We ran PET-OMat-S (machine-learned potential) on scandium palladium antimonide (ScPd₂Sb) (P6₃/mmc, hexagonal) and found that its formation energy per atom is -0.79 eV atom⁻¹.
We ran PET-MAD-S 1.6 (machine-learned potential) on SrCa3Ir2Ag2N2 (Fmmm) and found that its V/N is 20.5 Å³/atom.
We ran vdW-DF3-opt2 on strontium calcium nickel sulfide (Sr₃Ca₅Ni₂S₁₂) (R32, rhombohedral) (ε_biax = -2.4% in the (112̄0) plane) (remark: doubtful: the gap is so narrow that the bands may be inverted) and found that its harmonic mean of the directional hole effective masses is 0.607 mₑ.
When intermetallic In₅Sn₃ (P4/mmm, tetragonal) is calculated with r²SCAN, the V/N is 26.7 Å³/atom.
When intermetallic TaCo₄Cu (F4̄3m, cubic) (ε_biax = +4.5% in the (001) plane) is calculated with EAM (force field), the V/N is 12.8 Å³/atom.
When C₆H₃F₅O₃Se (P1̄, triclinic) is calculated with HSE06+D3(BJ), the V/N is 11.7 Å³/atom.
Experiment gives unstrained K2TaCl6 (Fm-3m) a volume of 27.72 Å³/atom (293 K, diffraction). When K2TaCl6 (Fm-3m) (+1% biaxial strain in the (110) plane) is calculated with SevenNet-l3i5 (machine-learned potential), the V/N is 29.9 Å³/atom.
When Ga₃Al₃P₄Sb₂ (P3m1, trigonal) is calculated with r²SCAN+rVV10, the calculated band gap Eg is 0.25 eV.
We ran r²SCAN on intermetallic TaCu₂ (Immm, orthorhombic) and found that its formation energy per atom is 0.14 eV atom⁻¹.
When intermetallic Co₂Ag₃Ir₃ (Amm2, orthorhombic) is calculated with MACE-MPA-0 (machine-learned potential), the formation energy per atom is 0.33 eV atom⁻¹.
We ran r²SCAN on barium palladium fluoride (BaPdF₅) (Immm, orthorhombic) ((001)-plane biaxial strain: +1%, cell clamped out of plane) and found that its average nearest-neighbor distance ⟨dNN⟩ is 2.071 Å, its minimum first-shell distance around Ba is 2.529 Å and its largest Ba–ligand distance in the first coordination shell is 2.633 Å.
When intermetallic AgZn₅ (Cmmm, orthorhombic) is calculated with r²SCAN, the V/N is 14.6 Å³/atom.
When V4Co5Sb5 (I-4) (+2% biaxial strain in the (100) plane, other dimensions held) is calculated with r²SCAN, the strain-induced change in total energy is 13.98 meV atom⁻¹ and the mean in-plane stress σ∥ (positive = tensile) is 6.429 GPa.
When Cu4TeSe5 (I4/m) is calculated with AM05, the DOS near EF (about ±0.2 eV) is 0.515 states/eV per atom.
When Cd3Sn4S3Se4 (R3m) is calculated with PBEsol, the V/N is 23.5 Å³/atom.
We ran TM on MgCd3Hf4N8 (C2) and found that its calculated band gap Eg is 1.62 eV.
We ran HSE06 on intermetallic NbV₄Co (F4̄3m, cubic) (remark: doubtful) and found that its V/N is 14.1 Å³/atom.
When NaInGeS₄ (I4̄, tetragonal) is calculated with TASK, the calculated band gap Eg is 4.01 eV.
When CsKPH₅ (Cm, monoclinic) is calculated with TASK, the harmonic mean of the directional hole effective masses is 2.405 mₑ.
When Se (Cmme, orthorhombic) (at 6 GPa) is calculated with r²SCAN+rVV10, the DOS near EF (about ±0.4 eV) is 0.516 states/eV per atom.
We ran PBEsol on AgCuCl6 (R-3) (at 1.5 GPa) and found that its DOS near EF (about ±0.2 eV) is 0.874 states/eV per atom.
When niobium sulfide (NbS₂) (P4₂/mnm, tetragonal) is calculated with r²SCAN, the V/N is 20.4 Å³/atom.
When intermetallic CsSrBi (P4/nmm, tetragonal) is calculated with LDA (remark: without LO-TO splitting), the highest-frequency Γ mode without LO–TO splitting is 132 1/cm.
When Na3MnCl5 (I4/mcm) is calculated with HISS, the softest optical mode frequency at q = 0 (negative if unstable) is -74.47 1/cm.